First-principles data

We ran DFT (LDA) on KCd2GaSe4 [I-4] (remark: doubtful: it includes the strain energy of another functional's geometry) and found that its ΔE<sub>f</sub> is -0.59 eV atom⁻¹.
We ran MS1 on CsZnCdBO<sub>3</sub>Cl<sub>2</sub> [No. 146] and found that its orientationally averaged effective hole mass (harmonic average) is 2.409 m₀ and its enthalpy of mixing ΔH<sub>mix</sub> from the R32 end members CsZn<sub>2</sub>BO<sub>3</sub>Cl<sub>2</sub> and CsCd<sub>2</sub>BO<sub>3</sub>Cl<sub>2</sub> is -0.968 meV/atom.
We ran hybrid DFT (HSE06) on Sn4PbSeTe4 [Cm] and found that its electron effective mass is 0.14 m₀.
When Rb3Al2GaBi3H3 [R3] (+2% uniaxial strain along [1-100]) is calculated with hybrid DFT (HSE06) (remark: without LO-TO splitting), the highest Γ-point phonon frequency is 1605 cm⁻¹.
We ran hybrid DFT (HSE06) on HfTi3Zr4N2 [Fmmm] and found that its calculated band gap is 0.00 eV.
We ran DFT (r2SCAN) on K2GaInO4 [P2/m] and found that its V/N is 13.3 A^3/atom.
When TiNbMoCu<sub>5</sub> [No. 123] is calculated with PET-OMat-S (machine-learned potential), the bulk elastic modulus is 154 GPa.
When Ca2PH [P-3m1] is calculated with PET-MAD-S 1.6 (machine-learned potential) (remark: doubtful: the cell is unstable against strain in DFT), the C11 is 74.27 GPa, the C12 is 13.17 GPa, the C13 is -1.17 GPa, the C33 is 71.47 GPa and the C44 is 0.92 GPa.
We ran DFT (PBEsol) on AuNO<sub>3</sub> [No. 167] and found that its calculated band gap is 0.37 eV.
We ran DFT (PBEsol) on SiC [P3m1] (+1.5% uniaxial strain along [11-20]) and found that its strain energy is 3.275 meV/atom and its tension-positive uniaxial stress is 6.702 GPa.
Measurements on LaMnSi (P4/nmm) find an ordered moment of 3.27 μB (for Mn, at 1.4 K, by neutron diffraction, on a polycrystal). When LaMnSi [No. 129] (on the lattice of LaMnGe) is calculated with hybrid DFT (HSE06), the N(E) within ~0.2 eV of E<sub>F</sub> is 0.298 states/eV per atom, the spin polarization near the Fermi level is -75.19 % and the largest local magnetic moment (spin contribution) is 4.394 Bohr magnetons.
We ran DFT (r2SCAN) on ZnCuSnSiAs4 [I-4] and found that its calculated band gap is 0.00 eV.
When Ca<sub>2</sub>VN<sub>3</sub> [No. 15] (on the lattice of Ca2NbN3) is calculated with hybrid DFT (HSE06) (remark: without LO-TO splitting), the highest Γ-point phonon frequency is 778 cm⁻¹.
When NaSbTi<sub>2</sub>O<sub>6</sub> [No. 12] is calculated with DFT (r2SCAN), the ΔE<sub>f</sub> is -2.53 eV atom⁻¹.
We ran DFT (r2SCAN) on InGa<sub>5</sub>N<sub>4</sub>As<sub>2</sub> [No. 1] and found that its N(E) within ~0.4 eV of E<sub>F</sub> is 0.035 states/eV per atom, its highest Gamma-point phonon wavenumber of the calculated cell is 605.8 cm⁻¹ and its enthalpy of mixing ΔH<sub>mix</sub> from the Imm2 end members In<sub>3</sub>N<sub>2</sub>As and Ga<sub>3</sub>N<sub>2</sub>As is 3.898 meV/atom.
When Ti<sub>3</sub>Ru [No. 71] is calculated with DFT (LDA), the N(E) within ~0.2 eV of E<sub>F</sub> is 1.139 states/eV per atom and the ⟨v<sub>F</sub>⟩ is 2.615 10⁵ m/s.
We ran r2SCAN+D3(BJ) on Li2CdSnS4 [I-42m] (-1.5% biaxial strain in the (001) plane) and found that its orientationally averaged electronic relative permittivity ε<sub>r</sub>,∞ is 4.665, its zero-frequency electronic refractive index (directional average) is 2.160 and its optical birefringence (extraordinary minus ordinary) is -0.077.
We ran r2SCAN0 on BeZn<sub>2</sub>S<sub>3</sub> [No. 156] and found that its calculated lowest direct bandgap is 5.136 eV.
We ran PET-OMat-S (machine-learned potential) on Cs3Na3P2 [R-3m] and found that its softest optical mode frequency at q = 0 (negative if unstable) is 17.27 cm⁻¹.
When CaCu2SiSe4 [I-42m] is calculated with HSEsol, the C13 is 52.48 GPa, the C33 is 47.17 GPa, the C44 is 21.38 GPa, the ν (Hill average) is 0.388, the polycrystalline longitudinal sound velocity is 3.927 km s⁻¹ and the speed of sound (shear waves, polycrystal) is 1.683 km s⁻¹.
When KNa<sub>2</sub>VO<sub>4</sub> [No. 121] (at 2.5 GPa) is calculated with DFT (PBEsol), the softest optical mode frequency at q = 0 (negative if unstable) is 142.4 cm⁻¹.
When MgCd<sub>2</sub>S<sub>3</sub> [No. 164] (+1.5% biaxial strain in the (0001) plane) is calculated with RS-DDH, the calculated lowest direct bandgap is 2.575 eV.
When Sr<sub>4</sub>P<sub>3</sub>N [No. 8] is calculated with r2SCAN+SOC, the calculated band gap is 0.00 eV.
As measured, NbN0.75 (alloy) has a resistivity of 109 μΩ cm (300 K). When tetragonal Nb<sub>4</sub>N<sub>3</sub> is calculated with DFT (PBEsol), the ρ(300 K) is 27.3 μΩ·cm.
When NaSrIrH<sub>6</sub> [No. 156] is calculated with r2SCAN+rVV10, the calculated band gap is 3.00 eV.
We ran DFT (PBEsol) on BaCaNi<sub>2</sub>Ru<sub>2</sub>Ge<sub>4</sub> [No. 21] and found that its N(E) within ~0.2 eV of E<sub>F</sub> is 0.423 states/eV per atom.
When Sn<sub>3</sub>Si<sub>6</sub>C [No. 44] (+2% biaxial strain in the (001) plane) is calculated with HSE12s, the V/N is 22.1 A^3/atom.
We ran HSE06+D3(BJ) on TlSiS<sub>3</sub> [No. 162] (+0.5% biaxial strain in the (0001) plane) and found that its calculated lowest direct bandgap is 1.776 eV, its strain energy is 0.486 meV/atom and its direction-averaged in-plane stress σ<sub>ip</sub> (positive for tension) is 0.725 GPa.
Experiment gives SbOCl (P21/c) a volume of 22.66 Å³/atom (diffraction). We ran SCAN+rVV10 on SbOCl (antimony oxychloride) [No. 129] and found that its V/N is 17.6 A^3/atom.
We ran DFT (r2SCAN) on Zn<sub>2</sub>Al [No. 12] (remark: without LO-TO splitting) and found that its highest Γ-point phonon frequency is 282 cm⁻¹.
When Ni<sub>2</sub>CuSn [No. 139] is calculated with MVS, the N(E) within ~0.2 eV of E<sub>F</sub> is 0.557 states/eV per atom and the ⟨v<sub>F</sub>⟩ is 5.383 10⁵ m/s.
When ZrNiCuZn [No. 216] is calculated with r2SCAN+rVV10, the N(E) within ~0.2 eV of E<sub>F</sub> is 0.735 states/eV per atom and the ⟨v<sub>F</sub>⟩ is 3.647 10⁵ m/s.